rock-salt stannous selenide (space group Fm-3m), (110)-oriented surface, 10.5 Å film by LDA -> surface energy 0.55 J m-2
HfWO4 (space group Pc) by PBE -> average distance between Hf and its 7 nearest neighbours 2.143 Å, average distance between W and its 7 nearest neighbours 2.096 Å
ordered Ba0.5Sr0.5O2 (space group Pmn21) by HSE06@PBE -> computed minimum direct band gap 4.739 eV
half-Heusler ScNiSb, (110)-oriented surface, 14.9 Å film by PBE0 -> computed energy gap 0.99 eV [experimental value: bulk ScNiSb (F-43m): band gap = 0.38 eV (Arrhenius fit of resistivity)]